crystal & space group & system & method & remark & result & experiment \\
\hline
H_O (one H on an O site) in amorphous In-Ga-Zn oxide with In:Ga:Zn = 1:3:6 & - & site-averaged & HSE06 (relaxed in HSE06) + transition-state theory with r²SCAN prefactors & a learned potential made the glass; not checked against measurements & log10 of the lowest-barrier hop's rate per second (charge +1, from H on metal to a hydroxyl, at 100 °C) -2.8; log10 of the lowest-barrier hop's rate per second (charge +1, from H on metal to a hydroxyl, at 250 °C) 1.7; log10 of the lowest-barrier hop's rate per second (charge +1, from H on metal to a hydroxyl, at 400 °C) 4.2 & - \\
layer of adsorbed CN on N-terminated ε-TaN(10-11) & - & simulation cell of 1.12 nm² in the surface plane & rev-vdW-DF2 & - & work function (0.9 per nm²) 4.51 eV; mean Bader charge per adsorbate (0.9 per nm²) -1.40 e; work function (1.8 per nm²) 4.75 eV; mean Bader charge per adsorbate (1.8 per nm²) -1.26 e; work function (3.6 per nm²) 5.14 eV; mean Bader charge per adsorbate (3.6 per nm²) -1.33 e & - \\
ZrHCl$_{2}$⁺ + H dissociation channel of the isolated, rearranged ZrH$_{2}$Cl$_{2}$⁺ ion & - & - & ωB97M-V//ωB97X-D3(BJ) & not checked against measurements & dissociation energy at 0 K 2.24 eV & - \\
amorphous SiO$_{2}$ with a surface OH density of 4.1 nm⁻² & - & etch step (*O)3SiF + H2O(g) + H2O(g) → (*O)2SiF(OH) + *OH + H2O(g) (H2O breaking the Si-O back bond, with a second H2O as the proton's relay), at the silicon atom that originally has one 1.58 Å Si-F bond and 1.60, 1.61 and 1.63 Å Si-O bonds, losing the 1.61 Å bond, 1.45 nm² per cell & HSE06-D3(BJ)//r²SCAN+rVV10 & not checked against measurements; one patch of a glass that a learned potential made; one site of one small amorphous model; other bonds change too; the reference surface relaxed to a lower form; the surface is metastable, as it has a lower form & reaction energy (from the separated reactants to the separated products) -1.34 eV; reaction energy (from the separated reactants to the adsorbed products, before desorption) -1.86 eV; desorption energy of the gaseous product 0.52 eV & - \\
rutile TiO2 with 2 Al for Ti and 1 O vacancy in 16 formula units & - & lowest arrangement found, (101) film at -1% biaxial strain, space group P1, the ideal rutile cell's axes, single domain at 0 K and fixed strain & LDA & the same calculation in r2SCAN+rVV10 missed its lab check; the rutile cell can't hold a distortion that may lower it; for one orientation of the dopants; the cell is polar, so this may be a frozen ferroelectric's response; r2SCAN+rVV10 missed a lab check of how strain shifts anatase's soft mode; undoped rutile TiO2 comes out much too soft & polarization induced by 1 MV/cm (normal to the film, in the softer sense) 14.75 μC/cm²; energy density stored at 1 MV/cm (normal to the film, in the softer sense) 6.32 J/cm³ & - \\
cleavage of the Si-N bond in Si(NH$_{2}$)$_{2}$F-NH$_{2}$ (a Si3N4 model cluster) by aqueous F⁻ & - & 3 additional explicit H₂O, etchant at 1 mol L⁻¹, associative reaction path & ωB97M-V/C-PCM//B3LYP-D4 & this method missed its lab check; the change with temperature is unreliable; ωB97M-V's Si-N barriers are far below those from measured etch rates & log10 of the Eyring rate per bond in s⁻¹ (80 °C, 1 mol/L of etchant) -0.6 & - \\
atomic Al adsorbed on an L1_2 Al$_{3}$Li(110) slab ending in a mixed Al–Li layer & - & surface atoms displaced to the lowest-energy structure found in the as-cut cell & r²SCAN & this method missed its lab check on pure metals' adatoms; its lowest form is Al on Li's site plus Li adatom; this form of the face wouldn't be stable in equilibrium & migration barrier (along [001]) 0.19 eV; activation energy of diffusion, formation plus migration (along [001], stoichiometric crystal at 300 °C) 0.68 eV; migration barrier counted from the lowest metastable state on its path (along [001]) 0.09 eV; saddle-point energy relative to the unreconstructed defect (along [001]) 0.09 eV; migration barrier (across [001]) 0.50 eV; activation energy of diffusion, formation plus migration (across [001], stoichiometric crystal at 300 °C) 0.99 eV & - \\
diamond cubic Si & Fd-3m & Al on Si's site next to Ge on Si's site, charge -1, atom: Si with 3 Si at 2.34 Å and 1 Al at 2.41 Å, 2.4 Å from the defect & r²SCAN ΔSCF & such values missed their lab check; one k-point can split like atoms by about 0.3 eV; the frozen core may make Si's shifts 10 to 20% too large & core-level Si 2p binding-energy shift (relative to the perfect crystal) -0.85 eV; initial-state part of the Si 2p shift (relative to the perfect crystal) -0.86 eV; final-state (screening) part of the Si 2p shift (relative to the perfect crystal) 0.01 eV & - \\
NiAl & Pm-3m & (201) surface, unreconstructed, vicinal to Al-ended (100), second lowest-energy edge termination in PBEsol at midway chemical potentials, whose least coordinated atom is Al with 6 neighbours, with 0.5 more Al atoms per period than the crystal and its terraces would have & LDA on rescaled PBEsol geometries & not checked against measurements & work function 4.56 eV & NiAl (CsCl structure (B2), Pm-3m): work function 4.81 eV ((110) face, photoemission low-energy cutoff) \\
gas-phase reaction GaCl2(NEt2) → GaCl2 + NEt2 & - & - & ωB97M-V//PBE0-D3(BJ) & not checked against measurements & bond dissociation enthalpy at 298 K 302.8 kJ/mol; Gibbs energy of reaction at 298 K and 1 bar 247 kJ/mol; Gibbs energy of reaction at 500 K and 1 bar 207 kJ/mol; Gibbs energy of reaction at 700 K and 1 bar 167 kJ/mol & - \\
Ru(C2H5)Cp(CO)2 adsorbed on Ru(10-15) precovered with 8.9 NH per nm² & - & simulation cell of 1.69 nm² in the surface plane & optB88-vdW//rev-vdW-DF2 & the same calculation in rev-vdW-DF2 missed its lab check on clean surfaces; it binds differently on the clean surface & change in adsorption energy from the clean surface (positive if weaker) 1.78 eV & - \\
a-In–Ga–Zn–O with cation ratio In:Ga:Zn = 1:2:1 & - & Ga atom (with a share of the trapped electrons; neighbours O at 1.89, 1.94, 1.95 and 2.07 Å; nearest metal In at 2.75 Å; 1.75 Å from the defect) at an O vacancy (charge 0; the missing O was bonded to 1 In and 2 Ga; nearest metals In at 1.6 Å, Ga at 1.7 Å, Ga at 2.1 Å, Ga at 3.5 Å and Ga at 3.7 Å) & HSE06 ΔSCF on r²SCAN geometries & not checked against measurements; a learned potential made the glass & core-level Ga 2p binding-energy shift (relative to its element's mean in the defect-free film) -0.44 eV & - \\
titanium disilicide & Fddd & lattice parameters ordered a < b < c & r²SCAN + defect scattering theory & not checked against measurements; a host atom left its site as it relaxed; another form has nearly the same energy & residual resistivity per at.% of excess Si (dilute limit, with interstitial Si as the compensating defect) 26.5 μΩ cm & - \\
the aqueous cleavage of the Ge-Si bond of GeH2(SiH3)-SiH3 (a cluster model of SiGe) by OH⁻ & - & 3 further explicit waters, etchant at 1 mol/L, direct path with no adduct & LC-ωPBE-D3(BJ)/SMD//B3LYP-D4 & this method missed its lab check; no saddle was found, so a constrained structure stands in for it & Gibbs energy of the first transition state relative to the separated reactants (Ge-O forms, Ge-Si breaks and H transfer, 25 °C) 135.7 kJ/mol & - \\
surface-bound Cl atom on Si-terminated NbSi$_{2}$(10-12) & - & - & RPBE//rev-vdW-DF2 & the same calculation in rev-vdW-DF2 missed its lab check on binding energies & harmonic free energy of adsorption at 10 Pa (200 °C) -2.21 eV; harmonic free energy of adsorption at 10 Pa (300 °C) -2.00 eV; harmonic free energy of adsorption at 10 Pa (400 °C) -1.79 eV & - \\
HfO2 & Pca21 & vacancy of Hf, charge -3, spin 1/2, about C1 symmetry, nucleus: O with 2 Hf at 2.11 to 2.12 Å and 1 O at 2.20 Å, with the most spin & HSE06 & this charge is never the stable one; the electron may be partly the host's own & net p spin on the atom (in its PAW sphere) 0.662 electrons & - \\
La$_{6}$Pd$_{13}$Zn$_{4}$ & Im-3m & geometry optimized at the r²SCAN level & r²SCAN with spin–orbit coupling + Boltzmann transport with a constant mean free path & the same calculation in r2SCAN missed its lab check & ordinary weak-field Hall coefficient at 295 K (negative if electron-like) 3.15 ×10⁻¹⁰ m³/C & - \\
single adatom of Mo on Ta(110) with one quarter of its top-layer sites taken by Ga & - & - & transition-state theory on r²SCAN+rVV10 & not checked against measurements; the added element's arrangement is assumed; the prefactor is assumed, and may be tenfold off & rate per path of exchange with a surface atom (25 °C) 6.3e-08 s⁻¹; rate per path of exchange with a surface atom (100 °C) 0.00063 s⁻¹; rate per path of exchange with a surface atom (250 °C) 23 s⁻¹; rate per path of exchange with a surface atom (400 °C) 7900 s⁻¹ & - \\
bare W(110) & - & reaction Hf(OtBu)4 → C16H35HfO4* + H* (by C-H scission; Hf(OtBu)4 = tetrakis(tert-butoxo)hafnium) at a full inhibitor layer of ethanol (bound by EtOH → C2H5O* + ½ H2; 6.7 per nm²), less one molecule per cell,, 1.48 nm² cell & r²SCAN+rVV10 & not checked against measurements; an unconfirmed saddle; the inhibitors move aside, over an unknown barrier; the reference layer relaxed to a lower form & transition-state energy (relative to the separated reactants) 1.13 eV; activation barrier (from the adsorbed state) 2.07 eV; shift of the transition-state energy by the inhibitor (inhibited less uninhibited surface, each at its best site) 4.04 eV & - \\
the gas-phase dissociative electron attachment e⁻ + SiCl3(NHtBu) → SiCl3⁻ + NHtBu & - & - & PBE0-D3(BJ)//ωB97X-D3(BJ) & not checked against measurements & thermochemical threshold energy at 0 K 1.48 eV & - \\
dissociation of adsorbed P2 into 2 P adatoms on the Al-terminated RuAl(100) surface & - & - & harmonic transition-state theory on RPBE//rev-vdW-DF2 & - & log10 of the forward rate constant in s⁻¹ (200 °C) 11.3; log10 of the forward rate constant in s⁻¹ (300 °C) 11.5; log10 of the forward rate constant in s⁻¹ (400 °C) 11.7; log10 of the backward rate constant in s⁻¹ (300 °C, per site at unit coverages) 0.4 & - \\
amorphous In-Ga-Zn oxide (In:Ga:Zn = 2:2:1) & - & O atom (bonded to 2 Ga and 1 Zn at 1.86 to 2.01 Å) (the higher in coupling of 2 such), defect-free, quenched sample 1 & LAK on r²SCAN geometries & such values missed their lab check; a learned potential made the glass & quadrupole coupling C_Q of ¹⁷O 5.65 MHz & - \\
non-crystalline InGaZnO$_{4}$ formed by cooling at 270 kelvin per picosecond & - & Zn atom (bonded to 5 O; 3.45 Å from the defect) at an O vacancy holding one H (charge -1; as H on metal; the missing O was bonded to 2 In and 2 Ga; nearest metals Ga at 1.8 Å, Ga at 2.3 Å, In at 2.5 Å, Zn at 3.4 Å and In at 3.5 Å) & r²SCAN & such values missed their lab check; a learned potential made the glass; the structure isn't a minimum in HSE06; it may ionize in a larger cell; metals trap two of the electrons, and in HSE06 such forms are almost never as stable as charge +1; includes a lasting rearrangement of the glass & quadrupole coupling C_Q of ⁶⁷Zn 24.3 MHz; field-gradient asymmetry η 0.11 & - \\
a-In–Ga–Zn–O with cation ratio In:Ga:Zn = 1:1:4 & - & In atom (bonded to 5 O; to 6 O without the defect; 2.55 Å from the defect) at an O vacancy holding two H (charge 0; as two H on metals; the missing O was bonded to 1 In and 3 Zn; nearest metals Zn at 1.9 Å, Zn at 2.1 Å, Zn at 2.3 Å, In at 2.6 Å and Zn at 3.1 Å) & LAK on r²SCAN geometries & such values missed their lab check, which had only other elements; a learned potential made the glass & quadrupole coupling C_Q of ¹¹⁵In 137 MHz & - \\